RbNdP4O12 (C2/c): theory against experiment

Volume. Calculations give 14.02 Å³/atom with r2SCAN meta-GGA. In the lab it is 13.67 Å³/atom (diffraction).